DFT results

Within r2SCAN, Au₂AgIn₂Sn (space group R3m, rhombohedral) is found to have an average DOS within approximately ±0.2 eV of the Fermi level of 0.344 states/eV per atom.
Within rVV10, NbWMoS6 (space group P3m1) (+1.5% uniaxial strain along [11-20]) is found to have a volume of 19.0 Å3/atom.
Within r2SCAN+SOC, Zr₃TaPt₄Pd₈ (space group I4/mmm, tetragonal) (remark: doubtful: it includes the strain energy of another functional's geometry) is found to have a formation energy per atom of -0.80 eV atom⁻¹.
CsRbOsO₄ (space group I4̄, tetragonal) (I4̄ ordered phase, 78% dissimilar pairs) was studied in HSE06, where its volume equals 27.9 Å3/atom.
TlGaSeTe (space group P6̄m2, hexagonal) (biaxially strained by -1.5% in the (0001) plane) was studied in r2SCAN0, where its calculated direct band gap equals 0.999 eV.
Within PBEsol, BaTa₄C₆ (space group P4/mmm, tetragonal) is found to have an average DOS within approximately ±0.4 eV of the Fermi level of 0.551 states/eV per atom, a G_VRH of 54.17 GPa, a VRH Young's modulus of 147.3 GPa, a single-crystal elastic constant C11 of 341.6 GPa, a single-crystal elastic constant C12 of 100.5 GPa and a single-crystal elastic constant C13 of 107.2 GPa.
Y₂W (space group I4/mmm, tetragonal) (P = 8 GPa) was studied in HSE03, where its volume equals 23.4 Å3/atom.
Mn₂FeSi (space group P4/mmm, tetragonal) was studied in PBEsol+SOC, where its calculated band gap equals 0.00 eV.
Within r2SCAN, yttrium platinum borocarbide (YPt₂B₂C) (space group I4/mmm, tetragonal) (uniaxial [001] strain of -2%) is found to have a mean ε_trans of 0.583 %.
Within SCAN, In3GaTe2Se2 (space group R3m) is found to have a calculated band gap of 0.26 eV.
Within AM05, ZrW₂NbC₄ (space group C2/m, monoclinic) (biaxially strained by +0.8% in the (001) plane) is found to have an average DOS within approximately ±0.2 eV of the Fermi level of 0.277 states/eV per atom.
CrFeAl (space group I4mm) was studied in PBEsol, where its volume equals 11.4 Å3/atom.
Within TASK, ScAl₃N₄ (space group Amm2, orthorhombic) (Amm2 ordering) is found to have an absorption edge at α = 10 μm⁻¹ of 5.201 eV, a spectral reflectance at 589 nm of 12.99 %, a refractive index at 589 nm of 2.127, an extinction coefficient at 589 nm of 0.000, a refractive index at 193 nm of 2.431 and an extinction coefficient at 193 nm of 0.952.
Within SCAN+rVV10, RbMnS₂ (space group I4̄m2, tetragonal) (lattice fixed to that of RbMnSe₂) is found to have a net magnetization of 1.00 μB/atom.
Within rMGGAC, NbRuIrCu (space group Pmmm, orthorhombic) (biaxially strained by +2.4% in the (001) plane) is found to have an average DOS within approximately ±0.2 eV of the Fermi level of 0.881 states/eV per atom and a mean magnitude of the group velocity on the Fermi surface of 3.013 10⁵ m/s.
NbNiMo4 (space group Cmmm) (on the lattice of NbWMo4) was studied in HSE06, where its Debye temperature (elastic) equals 333.7 K.
MgCd₂Zn₃Te₆ (space group P3m1, trigonal) was studied in HSE06, where its formation energy per atom equals -0.65 eV atom⁻¹.
Nb₂Ta₅ (space group R3̄m, rhombohedral) was studied in PBEsol+DMFT, where its largest local d moment surviving at long times in the paramagnet equals 0.138 μ_B, its maximum equal-time d-shell moment equals 1.736 μ_B and its quasiparticle mass enhancement equals 1.035.
Within PBEsol, MgCuZn₂Se₄ (space group I4̄2m, tetragonal) (uniaxial [100] strain of -1%) is found to have a calculated band gap of 0.00 eV.
gallium(II) sulfide (GaS) (space group R3̄m, rhombohedral) (+2% biaxial strain parallel to (101̄0), zero out-of-plane strain) was studied in HSE06+D3, where its calculated band gap equals 2.54 eV. In the lab, GaS (3-layer polytype, R-3m) shows a band gap of 2.55 eV (film, room-temperature photoluminescence).
Within AM05, LaZn₂GaAl (space group Imm2, orthorhombic) (P = 2 GPa) is found to have an average DOS within approximately ±0.2 eV of the Fermi level of 0.288 states/eV per atom.
Within PBEsol, Fe4Sn5Si3 (space group C2) (on the lattice of Fe4Si3Ge5) is found to have a mean nearest-neighbor separation of 2.209 Å and an average distance from the Sn site to its 3 nearest neighbors of 2.355 Å.
SrCaCuO₂F₂ (space group Cmcm, orthorhombic) was studied in SevenNet-0 (machine-learned potential), where its G_VRH equals 44.39 GPa, its VRH Young's modulus equals 114.7 GPa, its ν (Hill average) equals 0.292, its aggregate compressional wave velocity V_P equals 5.815 km/s, its polycrystalline shear wave velocity equals 3.154 km/s and its Debye temperature (elastic) equals 435.9 K.
Within rev-vdW-DF2, CdI2-type tin diselenide (biaxially strained by -0.75% in the (101̄0) plane) is found to have a strain energy of 0.709 meV atom⁻¹ and a mean in-plane stress σ_∥ (positive = tensile) of -0.545 GPa.